Calculated properties

With DFT (LDA), we obtain for rutile VO2 (P42/mnm) (-2% uniaxial strain along [001]) (remark: doubtful) a volume per atom of 9.3 Å3/atom. Experimentally, unstrained VO2 (P42/mnm) has a volume of 9.77 Å³/atom (diffraction). Calculations on monoclinic Ti3VB4 (No. 6) with DFT-PBE yield a D(E) averaged from about 0.2 eV below to about 0.2 eV above EF of 0.493 states/eV per atom. Calculations on cubic Pt3Ag (No. 221) with DFT-r2SCAN yield an average vF of 4.351 10⁵ m/s. With DFT-PBEsol, we obtain for monoclinic In3B3N5As (No. 8) an average In-site bond length (3 nearest neighbors) of 2.128 angstrom.